Within PBE, copper indium telluride (P3m1) is found to have a lattice constant a of 4.431 Å, a lattice parameter c of 7.358 Å, a crystallographic density Dx of 5.755 g/cm3, a mean nearest-neighbour distance of 2.675 Å and a minimum pair distance r_min around Cu sites of 2.604 Å. When CuInTe2 (chalcopyrite, I-42d) is measured, the density is 6.1 g/cm³.
ThPt2Si2 (P4/nmm) was studied in r2SCAN, where its lattice constant a equals 4.276 Å, its lattice parameter c equals 9.803 Å, its crystallographic density Dx equals 12.57 g/cm3, its mean nearest-neighbour distance equals 2.610 Å, its d_min(Th–first shell) equals 3.237 Å and its distance from thorium to the furthest atom in its first coordination sphere equals 3.743 Å. Experimentally, ThPt2Si2 (P4/nmm) has a = 4.255, c = 9.784 Å (diffraction).
Within PBEsol, beta-tridymite silicon dioxide (P6_3/mmc) (+2% biaxial strain parallel to (0001)) is found to have a lattice constant a of 5.364 Å, a lattice parameter c of 8.460 Å, a crystallographic density Dx of 1.893 g/cm3, a mean nearest-neighbour distance of 1.620 Å, a d_min(Si–first shell) of 1.611 Å and a distance from silicon to the furthest atom in its first coordination sphere of 1.629 Å. In the lab, unstrained SiO2 (high tridymite, P63/mmc) shows a density of 2.2 g/cm³ (high-temperature form). In the lab, unstrained SiO2 (high-tridymite, P63/mmc) shows a = 5.046, c = 8.256 Å (high-temperature hexagonal form).
Within PBE, Mn2PI (Cm) (-2% [100] uniaxial strain) is found to have a lattice constant a of 6.551 Å, a lattice parameter b of 3.847 Å, a lattice parameter c of 6.741 Å, a crystallographic density Dx of 5.520 g/cm3, a mean nearest-neighbour distance of 2.530 Å and a d_min(I–first shell) of 2.921 Å.
Within rev-vdW-DF2, alpha-germanium monosulfide is found to have a lattice constant a of 10.57 Å, a lattice parameter b of 3.684 Å, a lattice parameter c of 4.279 Å, a crystallographic density Dx of 4.174 g/cm3, a mean nearest-neighbour distance of 2.460 Å and a d_min(S–first shell) of 2.460 Å. Experiment gives it a = 10.44, b = 3.65, c = 4.3 Å (diffraction, on the paper's own axes) and a density of 4.24 g/cm³ (orthorhombic).
MgZn3S2Se2 (P3m1) was studied in PBEsol, where its lattice constant a equals 3.937 Å, its lattice parameter c equals 12.88 Å, its crystallographic density Dx equals 4.252 g/cm3 and its mean nearest-neighbour distance equals 2.385 Å.
LiSbS2 (C2/c) was studied in PBEsol, where its lattice constant a equals 7.590 Å, its lattice parameter b equals 7.595 Å, its lattice parameter c equals 6.649 Å, its crystallographic density Dx equals 4.066 g/cm3, its mean nearest-neighbour distance equals 2.625 Å and its β (conventional cell) equals 124.7 deg. Measurements on it find a = 8.021, b = 7.924, c = 6.699 Å (293 K, powder X-ray diffraction, on the paper's own axes).
Within PBE, Mn7FeNi8 (Fmmm) is found to have a lattice constant a of 5.667 Å, a lattice parameter b of 11.36 Å, a lattice parameter c of 12.27 Å, a crystallographic density Dx of 7.655 g/cm3 and a mean nearest-neighbour distance of 2.511 Å.
Within PBE, ZnO (F-43m) (-0.8% uniaxial strain along [111]) is found to have a lattice constant a of 4.614 Å, a crystallographic density Dx of 5.504 g/cm3, a mean nearest-neighbour distance of 1.997 Å, a d_min(Zn–first shell) of 1.997 Å, a distance from zinc to the furthest atom in its first coordination sphere of 1.998 Å and a mean strain normal to the load axis of 0.234 %. Experimentally, unstrained ZnO (zinc blende, F-43m) has a = 4.463 Å. Experimentally, unstrained ZnO (zincite, P63mc) has a density of 5.68 g/cm³ (from specific gravity).
WGeSi2O8 (C2/m) was studied in PBEsol, where its lattice constant a equals 8.720 Å, its lattice parameter b equals 5.817 Å, its lattice parameter c equals 4.358 Å, its crystallographic density Dx equals 6.623 g/cm3, its mean nearest-neighbour distance equals 1.825 Å and its β (conventional cell) equals 91.52 deg.
Within PBE+U, BaAgMn2F7 (Imma) is found to have a lattice constant a of 7.833 Å, a lattice parameter b of 8.206 Å and a lattice parameter c of 11.07 Å.
Na3Li3MnO4 (P63mc) was studied in PBE+U, where its lattice constant a equals 7.178 Å and its lattice parameter c equals 5.749 Å.